We ran DFT (r2SCAN) on TaCsO3 (Pbcm) and found that its self-trapping energy E_ST for electrons is 0.73 eV, its self-trapped electron level depth is 2.15 eV and its E_CBM − E_level for an electron self-trapped on tantalum is 2.15 eV.
We ran VASP (PBEsol with hybrid band edges) on 4H-SiC, doped with 10^17.5 cm⁻³ B, grown at 1400 °C with anion share 0.9 and 10^−1 bar of hydrogen (remark: hydrogen from H2 or its compound with the anion, whichever gives it the lower chemical potential) and found that its log₁₀ of the free-hole density n_h in cm⁻³ is 15.54, its log10 of the compensating charge concentration in cm⁻³ is 13.37 and its dopant supersaturation is -0.319 eV.
When AlAcO3 (Pm-3m) (compare: mixture) is calculated with RPBE against the same mixture, the RPBE reaction energy for formation from the competing phases is -30 meV/atom.
We ran hybrid DFT (HSE06) on CsSbSe2 (P2_1/c) and found that its theoretical E_g is 1.92 eV.
We ran DFT (r2SCAN) on the (0001) surface of Pd3As2Se2 (P-3m1) and found that its γ_surf is 0.14 J/m2.
When Al5Be4B11O28 (P1) is calculated with DFT (r2SCAN), the crystal density is 3.09 g cm⁻³, the energy above the lowest-energy combination of other phases is 30 meV/atom and the E_coh per atom is 6.61 eV/atom.
When Ta2AlB6 (P6/mmm) is calculated with DFT (r2SCAN), the ΔE_f is -0.44 eV/atom.
When SnSrAs2O6 (R-3) is calculated with DFT (r2SCAN), the magnetization M is 0.00 μB/atom.
We ran DFT (r2SCAN) on Cu5Sr (Cmcm) and found that its ΔE_f is -0.01 eV/atom.
We ran DFT-PBE on the (110) surface of Cs4LiTiO4 (I-4) and found that its γ_surf is 0.04 J/m2.
When AlInTeO6 (P312) is calculated with DFT (LDA), the crystal density is 6.25 g cm⁻³.
When CoMgGe (P4/nmm) is calculated with DFT (r2SCAN), the mean atomic volume is 15.1 Å³/atom.
We ran r2SCAN+rVV10 on KF (Fm-3m) and found that its mean atomic volume is 18.4 Å³/atom. Experiment gives KF (Fm-3m) a volume of 19.11 Å³/atom (diffraction).
When Ba3SiO (Pnma) is calculated with DFT (r2SCAN), the crystal density is 4.90 g cm⁻³, the energy above the lowest-energy combination of other phases is -28 meV/atom and the E_coh per atom is 4.13 eV/atom.
When LuNaO2 (C2) is calculated with DFT (r2SCAN), the crystal density is 7.57 g cm⁻³, the energy above the lowest-energy combination of other phases is 18 meV/atom and the E_coh per atom is 5.82 eV/atom.
We ran r2SCAN+rVV10 on GaBa (Cmcm) and found that its ΔE_f is -0.45 eV/atom.